DFT results

Calculations on RbNaS in F-43m with hybrid DFT (HSE06) yield a calculated smallest direct gap of 3.204 eV.

Calculations on CsNaPdO2 in C2/m with mBEEF yield a volume of 20.5 Å^3/atom.

With WC, we obtain for Cu5Ge in R32 (+0.8% biaxial strain in the (0001) plane) a density of states within about 0.2 eV of the Fermi energy of 0.290 states/eV per atom.

With rSCAN, we obtain for CsRbNaP in P6_3mc a heat of formation of -0.31 eV atom⁻¹.

With HSE06+BSE, we obtain for NaNbO3 in P4mm a binding energy Eb of the lowest-energy direct exciton of 0.534 eV, an excitation energy of the lowest-lying bright excitonic state of 3.507 eV, an onset energy of strong light absorption (abs. coeff. 10/μm) of 3.358 eV, an optical reflectance for 589 nm light of 16.32 % and an index of refraction at 589 nm of 2.355.

Calculations on YRhPb in P4/nmm with PBEsol+DMFT yield a maximum dynamically screened moment of a d shell in the paramagnetic state of 0.074 μ_B, a largest instantaneous d-shell moment m_inst of 1.206 μ_B and a mass enhancement m*/m of 1.060.

With DFT (r2SCAN), we obtain for Hg4Se3Te in R-3m a lowest optical-branch frequency at the BZ center (negative for an imaginary mode) of -62.44 cm-1.

Calculations on calcium zinc oxysulfide in P6_3mc (+1.5% uniaxial strain along [11-20], other dimensions held) with hybrid DFT (HSE06) yield a calculated band gap of 3.96 eV. Measurements on unstrained CaZnOS (P63mc) find a band gap of 4.27 eV (powder, diffuse reflectance).

Calculations on Rb3SbSe4 in I-43m with BEEF-vdW yield an average electron effective mass of 0.49 mₑ.

With DFT (PBEsol), we obtain for MgTiAgIn in P4mm an orientation-averaged ρλ product of 13.83 10⁻¹⁶ Ω m², a (ρλ)_ab of 14.24 10⁻¹⁶ Ω m², a c-axis resistivity–mean free path product of 13.09 10⁻¹⁶ Ω m², a Poisson's ratio from the Hill-averaged bulk and shear moduli of 0.304, an aggregate compressional wave velocity VP of 4.426 km/s and a S-wave velocity of the polycrystalline material of 2.348 km/s.

Calculations on HfTiS2Se2 in P2/m with rVV10 yield a Γ-point frequency of the computational cell's topmost phonon branch of 310.3 cm-1.

With DFT-LDA, we obtain for MoIr2Al in P4/mmm a lowest optical-branch frequency at the BZ center (negative for an imaginary mode) of 115.9 cm-1.